PBEsol+SOC run on FeCo4Mn (space group P6/mmm) (remark: doubtful) finished: magnetic moment per atom = 0.65 μB per atom
r²SCAN run on PuCl3 (space group P63/m), +3% biaxial strain in the (0001) plane finished: magnetic moment per atom = 1.25 μB per atom
HSE run on cubic intermetallic Mo3Co (space group Pm-3n) finished: magnetic moment per atom = 0.71 μB per atom
r²SCAN run on Heusler Co2MnGa (space group Fm-3m), -2% biaxial strain in the (111) plane finished: magnetic moment per atom = 1.07 μB per atom; vs experimental value: unstrained Co2MnGa (cubic Heusler, Fm-3m): saturation moment per atom = 1.01 μB
DFT-LDA run on rhombohedral CoO (cobaltous oxide) (space group R3m) finished: magnetic moment per atom = 0.00 μB per atom
mBJ run on Cs2MoOF5 (space group I4mm), -3.6% biaxial strain in the (001) plane, other dimensions held finished: magnetic moment per atom = 0.11 μB per atom
HSE run on tetragonal KTiF2Br2 (space group P4/mmm) finished: magnetic moment per atom = 0.17 μB per atom
GGA-PBEsol run on rhombohedral TbY2Si6 (terbium yttrium silicide) (space group R-3m) (remark: not the ground state) finished: magnetic moment per atom = 0.60 μB per atom
DFT-LDA run on trigonal RbNiAsF6 (space group P3) finished: magnetic moment per atom = 0.22 μB per atom
HSE run on MnZn2CoSe4 (space group P-42m), -0.75% uniaxial strain along [001] finished: magnetic moment per atom = 1.00 μB per atom
DFT-LDA run on triclinic K4CuP2S8 (space group P-1) finished: magnetic moment per atom = 0.07 μB per atom
WC run on La2Co4Sb3As (space group Amm2) finished: magnetic moment per atom = 0.35 μB per atom
r²SCAN run on Er2O2S (space group P-3m1) finished: magnetic moment per atom = 1.20 μB per atom
GGA-PBEsol run on Sr2LuFeO6 (space group Fm-3m) (remark: not the ground state) finished: magnetic moment per atom = 0.30 μB per atom
HISS run on BaMn2Bi2 (space group I4/mmm), at 2 GPa finished: magnetic moment per atom = 0.00 μB per atom
r²SCANh run on rhombohedral FeAsF6 (space group R-3) (remark: not the ground state) finished: magnetic moment per atom = 0.62 μB per atom
r²SCAN run on ilmenite nickel titanium trioxide (remark: not the ground state) finished: magnetic moment per atom = 0.40 μB per atom; vs experimental value: saturation moment per atom = 0.446 μB (in a saturating field, 1.5 K, pulsed-field magnetisation)
rev-vdW-DF2 run on rutile vanadium(IV) oxide finished: magnetic moment per atom = 0.33 μB per atom
r²SCAN run on RuCoAl (space group Cmcm) finished: magnetic moment per atom = 0.90 μB per atom
HSE run on trigonal Ca2MnO3 (calcium manganese oxide) (space group P-3m1) finished: magnetic moment per atom = 0.83 μB per atom
PBEsol+SOC run on rhombohedral intermetallic YMn2Zn (space group R3m) finished: magnetic moment per atom = 0.00 μB per atom
GGA-PBEsol run on Co2GeS4 (space group I-42m), on the lattice of Mn2GeS4 finished: magnetic moment per atom = 0.00 μB per atom
r²SCAN run on orthorhombic intermetallic VFeRhPt (space group Pmmm), -0.5% uniaxial strain along [001] (remark: doubtful) finished: magnetic moment per atom = 0.42 μB per atom
OFR2 run on tetragonal FePd (iron palladium) (space group I41/amd), +1% biaxial strain in the (001) plane, other dimensions held finished: magnetic moment per atom = 1.67 μB per atom; vs experimental value: unstrained Fe0.5Pd0.5 (alloy, Fm-3m): saturation moment per atom = 1.604 μB